cubic K2TeBr6 in Fm-3m was studied in r²SCAN+rVV10, where its me* equals 0.42 m_e.
Within DFT (PBE), GaScY6N8 in C2/m is found to have a cell volume per atom of 13.8 Å³ per atom.
Experiment gives ZnSiO3 (C2/c) a volume of 11.05 Å³/atom (diffraction). Within MACE-MPA-0 (machine-learned potential), ZnSiO3 in Cm (remark: doubtful: it relaxed to a cell whose proportions differ from the given one's by over 8%) is found to have a cell volume per atom of 11.1 Å³ per atom.
Ga3Li in Pm-3m was studied in r²SCAN+D3(BJ)-ATM, where its near-Fermi-level density of states (DOS, window half-width ≈ 0.2 eV) equals 0.294 states/eV per atom.